According to PBE+D3, wurtzite GaSb [P63mc] (+2.4% uniaxial strain along [11-20]) (remark: without LO-TO splitting) has a highest Γ-point phonon frequency of 229 1/cm. Experiment gives GaSb (F-43m) a highest zone-centre phonon of 226 cm⁻¹ (by Raman scattering, on a bulk sample).
At the Tersoff (force field) level, GeSi3 [#156] (+1% biaxial strain in the (10-10) plane) (remark: without LO-TO splitting) shows a highest Γ-point phonon frequency of 511 1/cm. In the lab, Si0.75Ge0.25 (diamond-type random alloy, Fd-3m) shows a highest zone-centre phonon of 502 cm⁻¹ (film, 300 K, Raman scattering).
According to r2SCAN, SrAgAs [P63/mmc] (remark: without LO-TO splitting) has a highest Γ-point phonon frequency of 175 1/cm.
At the PET-OMAD-S (machine-learned potential) level, wurtzite CdSe [#186] (+2.4% biaxial strain in the (0001) plane, other dimensions held) (remark: without LO-TO splitting) shows a highest Γ-point phonon frequency of 172 1/cm.